DFT results

At the PBEsol level, In₂AlPSb₂(010) surface (Imm2) (8.8 Å film) shows a calculated band gap of 0.38 eV.
At the PBE0@PBE level, the (11-20) surface of LaYO3 (P3m1) (3.8 Å film) shows a calculated band gap of 5.05 eV.
According to PW91, rock-salt InAs(001) surface (8.5 Å film) has a calculated band gap of 0.00 eV. In experiments on bulk InAs (F-43m), the band gap is 0.35 eV (298 K).
At the PBE0@PBE level, YNbO₄ (P2₁) shows a calculated band gap of 5.54 eV. Experiment gives YNbO4 (monoclinic fergusonite, C2/c) a band gap of 4.55 eV (powder, UV-vis diffuse reflectance).
At the LDA level, a sheet of Janus SnSSe (P3m1) (4 layers) shows a calculated band gap of 0.22 eV. Experimentally, SnSSe (alloy, P-3m1) has a band gap of 1.59 eV (nanostructure, diffuse reflectance).
According to PBE, CaCd₂As₂(112̄0) surface (P3̄m1) (6.7 Å film) has a calculated band gap of 0.19 eV.
At the HSE06 level, a sheet of PbS shows a calculated band gap of 1.85 eV.
According to vdW-DF, GeSiO₄ (Cmmm) has a calculated band gap of 2.02 eV.